DFT results

2H-MoTe2 (space group P63/mmc), Bi substituting for Mo, 1 in 8 by rVV10 → substitutional energy 2.88 eV
SrCaSn2O6 (space group I-42m) by PBEsol → enthalpy of formation -2.33 eV per atom
W3Mo2(010) slab (space group Fmmm), 6.7 Å film by PBEsol → WF 4.91 eV
CdHgZn2S4 (space group P3m1), (11-20) surface, 3.9 Å film by PBEsol → ionisation energy 6.14 eV
C49-titanium disilicide, neutral B interstitial (B_{i}), 30-atom cell by PBEsol → electronic density of states near the Fermi level (within about 0.4 eV) 0.320 states/eV per atom
Si2CGe (space group P3m1), neutral C vacancy defect (Vac_{C}), 36-atom cell by PBE → electronic density of states near the Fermi level (within about 0.4 eV) 0.189 states/eV per atom
Ga3AsSb2 (space group P3m1) by PBE (remark: doubtful: it includes the strain energy of another functional's geometry) → enthalpy of formation -0.19 eV per atom
nickel trialuminide(11-20) slab (space group R-3m), 7.2 Å film by r²SCAN+rVV10 → electronic density of states near the Fermi level (within about 0.2 eV) 0.451 states/eV per atom
TiPtSi (space group Pnma), (010) surface, 3.8 Å film by PBEsol → WF 4.52 eV
rock salt potassium fluoride by SevenNet-0 (machine-learned potential) → average volume per atom 19.9 Å^3/atom; vs experiment: volume = 19.11 Å³/atom (diffraction)
WC-type tantalum nitride(11-20) slab, 5.9 Å film by PW91 → WF 4.41 eV; vs experiment: TaN (phase not stated): work function = 4.3 eV (film, approximate, gate metal)
Nb2CP MAX phase, B-for-C substitution (B_{C}), 1 in 8 by r2SCAN → substitutional energy -0.23 eV